crystal; symmetry; experiment; method; remark; formation enthalpy [eV per atom]
rhombohedral aluminum monotelluride; R-3m; -; rev-vdW-DF2; -; -0.39
Cs2KSc3Te6; C2/m; -; r2SCAN; -; -1.47
monoclinic ordered Cs0.5Rb2.5CO3F; Pm; -; HSE06; -; -1.99
Sr2TiAlO6; Fm-3m; -; MACE-MPA-0 (machine-learned potential); -; -3.03
TaAu2; I4/mmm; -; r2SCAN; -; 0.04
CaZrCl6; Fm-3m; -; PBEsol; -; -2.04
hexagonal yttrium dialuminide; P6/mmm; YAl2 (Fd-3m): formation enthalpy -160 kJ/mol, or -0.554 eV per atom (give or take 0.026, at 298 K, by high-temperature Calvet calorimetry); HSE06; -; -0.58
orthorhombic Cu3AgNi; Imm2; -; MS1; doubtful: it includes the strain energy of another functional's geometry; 0.11
tetragonal InAgZn2Te4; I-42m; -; PBEsol; -; -0.30
orthorhombic Zn4InMg3Ca2; C222; -; r2SCAN+rVV10; doubtful: it includes the strain energy of another functional's geometry; -0.22
MgCu4Sn-type Ni4LaMg; -; -; PET-OMat-S (machine-learned potential); -; -0.32
Ti3Fe; Immm; -; SCAN+rVV10; -; -0.16
tetragonal NaSbTe2; P4mm; -; r2SCAN; -; -0.51
orthorhombic AgHSe; Aem2; -; HSE06+D3(BJ); doubtful: it relaxed to a cell whose proportions differ from the given one's by over 8%; 0.00
V3Si; Pm-3m; V3Si (Pm-3n): formation enthalpy -185.6 kJ/mol (powder, calorimetry); LDA; -; -0.34
tetragonal InB3N2Sb2; P-4m2; -; r2SCAN; -; 0.54
tetragonal CdCu2SiS4; I-42m; -; MACE-MPA-0+D3(BJ) (machine-learned potential); -; -0.58
orthorhombic ordered PbSi0.25Ge0.75; Pmm2; -; rSCAN; doubtful: it includes the strain energy of another functional's geometry; 0.24
trigonal DyCa2O3; P-3m1; -; MACE-MPA-0 (machine-learned potential); -; -3.02
Au6InSn; Fm-3m; -; GAM; -; -0.09
rhombohedral Zn3BeS3Se; R3m; -; PET-OMat-S+D3(BJ) (machine-learned potential); -; -0.85
monoclinic TeCl; C2/m; -; r2SCAN+D3(BJ)-ATM; -; -0.47
rhombohedral ordered Ga0.2Al0.8Sb; R3m; -; PBEsol; -; -0.12
PtNiCuAl3; P3m1; -; PBEsol; -; -0.65